{"compound": "ZrPd2NiGe2", "space_group": "P-4m2, No. 115", "method": "SevenNet-l3i5 (machine-learned potential)", "elastic stiffness constant C11 [GPa]": 162.9, "elastic stiffness constant C12 [GPa]": 139.9, "elastic stiffness constant C13 [GPa]": 108.6, "elastic stiffness constant C33 [GPa]": 265.9, "elastic stiffness constant C44 [GPa]": -58.11}
{"compound": "Nb2TiTaC4", "space_group": "P3m1, No. 156", "method": "PBEsol", "remark": "doubtful: the cell is unstable against strain in DFT", "elastic stiffness constant C11 [GPa]": 237.2, "elastic stiffness constant C12 [GPa]": 356.2, "elastic stiffness constant C13 [GPa]": 60.57, "elastic stiffness constant C33 [GPa]": 314.7, "elastic stiffness constant C44 [GPa]": 74.14}
{"compound": "V5WFe4", "space_group": "P4/mmm, No. 123", "method": "PBEsol", "elastic stiffness constant C11 [GPa]": 344.5, "elastic stiffness constant C12 [GPa]": 202.6, "elastic stiffness constant C13 [GPa]": 168.9, "elastic stiffness constant C33 [GPa]": 363.7, "elastic stiffness constant C44 [GPa]": 67.90, "Poisson's ratio (Hill)": 0.357}
{"compound": "PbHg2ZnTe4", "space_group": "I-4, No. 82", "method": "PBEsol", "elastic stiffness constant C11 [GPa]": 45.62, "elastic stiffness constant C12 [GPa]": 34.86, "elastic stiffness constant C13 [GPa]": 35.64, "elastic stiffness constant C33 [GPa]": 50.06, "elastic stiffness constant C44 [GPa]": -4.10}
{"compound": "La6Co2Mn", "space_group": "P-31m", "method": "SevenNet-0 (machine-learned potential)", "elastic stiffness constant C11 [GPa]": 12.15, "elastic stiffness constant C12 [GPa]": 45.76, "elastic stiffness constant C13 [GPa]": 27.39, "elastic stiffness constant C33 [GPa]": 37.74, "elastic stiffness constant C44 [GPa]": 3.34}
{"compound": "MnNi3Pt", "space_group": "I4mm", "method": "MACE-MPA-0 (machine-learned potential)", "remark": "not the ground state", "elastic stiffness constant C11 [GPa]": 139.1, "elastic stiffness constant C12 [GPa]": 199.2, "elastic stiffness constant C13 [GPa]": 167.6, "elastic stiffness constant C33 [GPa]": 246.1, "elastic stiffness constant C44 [GPa]": 110.2}
{"compound": "BaAl2Mn2O8", "space_group": "P-3, No. 147", "method": "SevenNet-l3i5 (machine-learned potential)", "elastic stiffness constant C11 [GPa]": 76.20, "elastic stiffness constant C12 [GPa]": 67.84, "elastic stiffness constant C13 [GPa]": 46.74, "elastic stiffness constant C33 [GPa]": 89.70, "elastic stiffness constant C44 [GPa]": -11.47}
{"compound": "Ba2OsBiO6", "space_group": "R-3, No. 148", "method": "r2SCAN", "remark": "doubtful: the cell is unstable against strain in DFT", "elastic stiffness constant C11 [GPa]": 167.6, "elastic stiffness constant C12 [GPa]": 158.4, "elastic stiffness constant C13 [GPa]": 105.7, "elastic stiffness constant C33 [GPa]": 189.1, "elastic stiffness constant C44 [GPa]": 30.26}
{"compound": "ScSbY2O6", "space_group": "R3, No. 146", "method": "MACE-MPA-0 (machine-learned potential)", "elastic stiffness constant C11 [GPa]": 142.9, "elastic stiffness constant C12 [GPa]": 140.3, "elastic stiffness constant C13 [GPa]": 53.87, "elastic stiffness constant C33 [GPa]": 87.29, "elastic stiffness constant C44 [GPa]": 11.92}
{"compound": "AlB2-type CrB2", "experimental value": "C11 = 583.7 GPa (single crystal, 300 K, rectangular parallelepiped resonance), C12 = 117.3 GPa (single crystal, 300 K, rectangular parallelepiped resonance), C13 = 119.7 GPa (single crystal, 300 K, rectangular parallelepiped resonance), C33 = 343.3 GPa (single crystal, 300 K, rectangular parallelepiped resonance), C44 = 143.1 GPa (single crystal, 300 K, rectangular parallelepiped resonance)", "method": "CHGNet 0.3.0 (machine-learned potential)", "elastic stiffness constant C11 [GPa]": 290.5, "elastic stiffness constant C12 [GPa]": 226.8, "elastic stiffness constant C13 [GPa]": 114.9, "elastic stiffness constant C33 [GPa]": 181.8, "elastic stiffness constant C44 [GPa]": -3.51}
{"compound": "CdNbF6", "space_group": "Fm-3m, No. 225", "system": "lattice parameters set to PbNbF6 values", "method": "r2SCAN", "elastic stiffness constant C11 [GPa]": -17.18, "elastic stiffness constant C12 [GPa]": -50.49, "elastic stiffness constant C44 [GPa]": -1.35}
{"compound": "TiCoNi2Ge2", "space_group": "P4mm", "method": "r2SCAN", "remark": "doubtful: the cell is unstable against strain in DFT", "elastic stiffness constant C11 [GPa]": 146.0, "elastic stiffness constant C12 [GPa]": 183.5, "elastic stiffness constant C13 [GPa]": 113.4, "elastic stiffness constant C33 [GPa]": 285.5, "elastic stiffness constant C44 [GPa]": 34.60}
{"compound": "SrAu2S2", "space_group": "P-3m1, No. 164", "method": "PBEsol", "remark": "doubtful: the cell is unstable against strain in DFT", "elastic stiffness constant C11 [GPa]": 132.1, "elastic stiffness constant C12 [GPa]": 82.15, "elastic stiffness constant C13 [GPa]": 25.59, "elastic stiffness constant C33 [GPa]": 59.33, "elastic stiffness constant C44 [GPa]": -20.19}
{"compound": "CsAsO2", "space_group": "P3121, No. 152", "method": "PBEsol", "remark": "doubtful: the cell is unstable against strain in DFT", "elastic stiffness constant C11 [GPa]": -138.0, "elastic stiffness constant C12 [GPa]": 185.8, "elastic stiffness constant C13 [GPa]": 4.40, "elastic stiffness constant C33 [GPa]": 49.03, "elastic stiffness constant C44 [GPa]": 4.09}
{"compound": "Ta5WRu4", "space_group": "P4/mmm, No. 123", "method": "HSE06", "remark": "doubtful: the cell is unstable against strain in DFT", "elastic stiffness constant C11 [GPa]": 247.8, "elastic stiffness constant C12 [GPa]": 369.6, "elastic stiffness constant C13 [GPa]": 203.5, "elastic stiffness constant C33 [GPa]": 423.3, "elastic stiffness constant C44 [GPa]": 100.3}
{"compound": "La3PbN2", "space_group": "I4/mmm, No. 139", "method": "PET-OMat-S (machine-learned potential)", "elastic stiffness constant C11 [GPa]": 98.84, "elastic stiffness constant C12 [GPa]": 96.64, "elastic stiffness constant C13 [GPa]": 46.76, "elastic stiffness constant C33 [GPa]": 116.6, "elastic stiffness constant C44 [GPa]": -12.52}